Crystal	Symmetry	Case	Method	Result	measured
Bi2O2Se	C2/c	(100)-oriented surface, 16.5 Å slab	HISS+SOC	calculated E_g^dir 2.185 eV	-
Co5LaP3	Cmcm	-	r²SCAN	cell length a 3.604 angstrom; unit-cell edge length b 11.38 angstrom; lattice constant c 11.35 angstrom	-
Fe9Y2La	R-3m	neutral iron monovacancy (V_Fe) (site 1 of 3), simulation box of 36 atoms	r²SCAN	DOS within ~0.4 eV of E_F 0.789 states/eV per atom; spin polarization near E_F -58.37 %; total spin moment m_s of the cell 54.92 Bohr magnetons; largest on-site spin moment 2.555 Bohr magnetons	-
MnHf4	I4/m	zirconium incorporated on the hafnium sublattice (Zr_Hf), on 1 of 20 sublattice sites	r²SCAN	DOS within ~0.4 eV of E_F 0.904 states/eV per atom	-
trirutile Ta2MgO6	-	-	PBEsol0	calculated largest spacing between adjacent energy levels near the Fermi level 5.225 eV; calculated E_LUMO − E_HOMO 5.225 eV	optical gap 4.28 eV (at an unstated temperature, from the absorption edge in transmission, on a single crystal)
GaIn7GeP7	P1	far configuration	GGA-PBEsol	E_int of the pair (< 0 for attraction) 0.026 eV	-
AgCuF6	R-3	(11-20) surface, 5.2 Å film	GGA-PBEsol	CBM depth below vacuum 8.8 eV	-
AlWO4	C2/m	-	TPSSh	calculated largest spacing between adjacent energy levels near the Fermi level 1.954 eV; calculated E_LUMO − E_HOMO 1.954 eV	-